SrPt3Si2 in P6/mmm was studied in DFT (r2SCAN), where its atomic volume equals 17.6 Å³ per atom. Within DFT (LDA), Rh7In in Fm-3m is found to have an atomic volume of 13.8 Å³ per atom. Sc4InGaN6 in C2/m was studied in DFT (PBEsol), where its speed of sound (shear waves, polycrystal) equals 4.792 km s⁻¹ and its ΘD (elastic) equals 708.8 K. Cs2Mg2PBi in P4mm was studied in r2SCAN+D4, where its formation energy per atom equals -0.64 eV/atom. Within DFT (r2SCAN), Al3B2P3As2 in R3m (under biaxial strain of -1.5% in the (0001) plane) is found to have a total energy per atom referenced to zero strain of 5.341 meV atom⁻¹ and an average in-plane stress (tensile positive) of -3.283 GPa. W in Pm-3n (+1.5% biaxial strain in the (001) plane, other dimensions held) was studied in hybrid DFT (HSE06), where its near-Fermi-level density of states (DOS, window half-width ≈ 0.2 eV) equals 0.262 states/eV per atom, its total energy per atom referenced to zero strain equals 17.42 meV atom⁻¹ and its average in-plane stress (tensile positive) equals 11.26 GPa. Within DFT (r2SCAN), CrB-type YGe in Cmcm (under biaxial strain of +0.8% in the (001) plane) is found to have an atomic volume of 23.0 Å³ per atom. NbW2Mo3 in Amm2 was studied in DFT (PBEsol), where its bulk modulus K equals 278 GPa. Within DFT (r2SCAN), tellurium(IV) oxide in C2 (at p = 4.5 GPa) is found to have an atomic volume of 13.9 Å³ per atom. In experiments on TeO2 (P41212) at ambient pressure, the volume is 14.66 Å³/atom (diffraction). Ba6HfO8 in Fm-3m was studied in revPBE0+SOC, where its atomic volume equals 21.0 Å³ per atom. AgTlGeF6 in P312 was studied in SevenNet-0 (machine-learned potential), where its elastic stiffness constant C44 equals 6.77 GPa, its Poisson's ratio (Hill) equals 0.397, its polycrystalline longitudinal sound velocity equals 2.369 km s⁻¹, its speed of sound (shear waves, polycrystal) equals 0.978 km s⁻¹ and its ΘD (elastic) equals 123.3 K. Fr2RbH3 in I4/mmm was studied in r2SCAN+D3(BJ)-ATM (remark: without LO-TO splitting), where its highest phonon wavenumber at q = 0 (without LO–TO splitting) equals 648 1/cm. Within DFT (PBEsol), W2IrPt in Pmm2 is found to have an atomic volume of 14.9 Å³ per atom. Within vdW-DF, ordered Mg0.2Cd0.4Hg0.4Se in I-4m2 (under uniaxial strain of -3.6% in the [110] direction) is found to have a total energy per atom referenced to zero strain of 2.468 meV atom⁻¹ and an axial stress under uniaxial loading (tensile positive) of -0.654 GPa. Within DFT (r2SCAN), Y4AsBiSb2 in Cmmm (under biaxial strain of -1.2% in the (001) plane) is found to have a softest optical mode frequency at q = 0 (negative if unstable) of 66.89 1/cm. Within DFT (r2SCAN), In6BAs7 in R3m is found to have a ρ of 5.476 g/cm^3, an average nearest-neighbour interatomic distance of 2.524 Å, a lattice parameter a of 4.212 Å, a c-axis lattice parameter of 72.48 Å and a mean bond length between the In site and its 4 nearest neighbours of 2.616 Å. GaB2N2P in P3m1 was studied in LAK (remark: doubtful: it includes the strain energy of another functional's geometry), where its formation energy per atom equals -0.16 eV/atom. MgZnGeSe3S in P1 was studied in DFT (PBEsol), where its static dielectric constant ε0 equals 10.1. Rb2AuCl in P4/mmm was studied in BEEF-vdW (remark: without LO-TO splitting), where its highest phonon wavenumber at q = 0 (without LO–TO splitting) equals 105 1/cm. InGa2N2As in Imm2 (+1.5% biaxial strain in the (001) plane) was studied in DFT (PBEsol), where its near-Fermi-level density of states (DOS, window half-width ≈ 0.2 eV) equals 0.142 states/eV per atom, its total energy per atom referenced to zero strain equals 2.878 meV atom⁻¹ and its average in-plane stress (tensile positive) equals 1.852 GPa. TlYTe2 in R3m (on the lattice of TlBiTe2) was studied in DFT (r2SCAN), where its softest optical mode frequency at q = 0 (negative if unstable) equals 39.77 1/cm. Within r2SCAN+SOC, Hf2LiGa in Fm-3m is found to have a near-Fermi-level density of states (DOS, window half-width ≈ 0.2 eV) of 0.498 states/eV per atom and an avg. Fermi velocity vF of 3.418 10⁵ m/s. Pb3SnTe4 in Cmmm was studied in DFT (PBEsol), where its ρ equals 7.895 g/cm^3, its average nearest-neighbour interatomic distance equals 3.186 Å, its lattice parameter a equals 9.064 Å, its cell parameter along the b axis equals 12.82 Å, its c-axis lattice parameter equals 4.528 Å and its mean bond length between the Sn site and its 6 nearest neighbours equals 3.169 Å. Within r2SCAN+rVV10, Zr2RhGe in P21/m is found to have a near-Fermi-level density of states (DOS, window half-width ≈ 0.2 eV) of 0.782 states/eV per atom. Within r2SCAN+D3(BJ), Pd2Ag2Al in I4/mmm is found to have a formation energy per atom of -0.51 eV/atom. Within hybrid DFT (HSE06), NaLiZrSe3 in C2/m (under biaxial strain of -1.6% in the (001) plane) is found to have a theoretical smallest direct gap of 2.049 eV, a total energy per atom referenced to zero strain of 3.506 meV atom⁻¹ and an average in-plane stress (tensile positive) of -1.604 GPa. ScAlN2 in P3m1 was studied in HSE06+BSE, where its refractive index at λ = 589 nm from the Bethe–Salpeter equation equals 2.497. Within DFT (PBEsol), MgO2 in Pa-3 (-3% uniaxial strain along [001]) is found to have an atomic volume of 9.3 Å³ per atom. MgPbSSe in P4/mmm was studied in PET-MAD-S 1.6 (machine-learned potential), where its elastic stiffness constant C44 equals 25.06 GPa, its Poisson's ratio (Hill) equals 0.268, its polycrystalline longitudinal sound velocity equals 4.226 km s⁻¹, its speed of sound (shear waves, polycrystal) equals 2.380 km s⁻¹ and its ΘD (elastic) equals 271.9 K. Within SG4, YInCO in R-3m is found to have a me* of 0.22 m_e. Within B3PW91, RbCdInBr6 in P312 is found to have a theoretical E_gap of 4.16 eV. Pt6SnPb5 in R32 was studied in hybrid DFT (HSE06), where its near-Fermi-level density of states (DOS, window half-width ≈ 0.4 eV) equals 0.360 states/eV per atom.